Calculated properties

LDA predicts that AgCd2GaSe4 [I-42m] (remark: doubtful: the gap is so narrow that the bands may be inverted) has an electron band mass of 0.03 m0. GFN1-xTB (tight binding) gives ordered In0.2Ga0.6Al0.2N [R3m] a V/N of 13.6 Å³/atom. HSE06 predicts that AuCu5 [P4/mmm] has a near-Fermi-level density of states (DOS, window half-width ≈ 0.2 eV) of 0.224 states/eV per atom. HSE06 gives Mn4Pt3Ni [P4/mmm] a V/N of 14.7 Å³/atom. evGW@r2SCAN predicts that Ba2H3Br [P-3m1] (remark: doubtful: differences from other cells or methods may come from unequal k-meshes, smearings or other settings) has a theoretical min. direct gap of 4.777 eV. PBEsol predicts that Rb3TlCl4 [I4/mmm] ((100) in-plane biaxial strain of +3%) has an E_strain of 7.675 meV atom⁻¹ and a ⟨σ_∥⟩ (tension positive) of 1.096 GPa. WC predicts that rhombohedral lanthanum aluminum oxide [R-3c] (ε_[11-20] = -1%, uniaxial) has a theoretical min. direct gap of 3.536 eV. In experiments on unstrained LaAlO3 (R-3c), the band gap is 5.6 eV (single crystal, optical measurement). HSE06 predicts that RuSbAs [Pmn21] has a ΔH_f of -0.50 eV/atom. r2SCAN-L gives ordered LaIn0.5Ga0.5O3 [R-3] (remark: doubtful: the cell isn't fully relaxed) a ΔH_f of -2.79 eV/atom. PBEsol predicts that NbNi2Mg [P4/mmm] has a (ρλ)_avg over directions of 12.15 10⁻¹⁶ Ω m², a bulk resistivity × MFP, basal plane of 10.96 10⁻¹⁶ Ω m², a ρ_0λ along c of 15.52 10⁻¹⁶ Ω m², a Poisson's ratio (Voigt–Reuss–Hill average) of 0.311, a v_L (polycrystal) of 5.042 km s⁻¹ and a transverse elastic wave velocity in the polycrystal of 2.642 km s⁻¹. r²SCAN predicts that ordered In0.2Ga0.8Sb [Imm2] (remark: doubtful: the gap is so narrow that the bands may be inverted) has a directionally averaged hole effective mass (harmonic mean) of 0.046 m0. r²SCAN gives Ti3Mo2Co [P4/mmm] a magnetic moment of 0.03 Bohr magnetons per atom. PBEsol+SOC predicts that rhombohedral BiFeO3 [R3c] (-1.5% uniaxial strain along [0001], other dimensions held) has a magnetic moment of 0.00 Bohr magnetons per atom. When BiFeO3 (perovskite) is measured, the saturation moment per atom is 0.01 μB (in a saturating field, 5 K, weak ferromagnetism of canted antiferromagnet, epitaxial film, SQUID magnetometry). r2SCAN+rVV10 predicts that NiSiO3 (nickel metasilicate) [R-3] has a V/N of 8.6 Å³/atom. BEEF-vdW predicts that HfRuSi [Pnma] has a ΔH_f of -0.89 eV/atom. PBEsol predicts that Ca2MgNBi [P4/mmm] has a bulk elastic modulus of 64 GPa.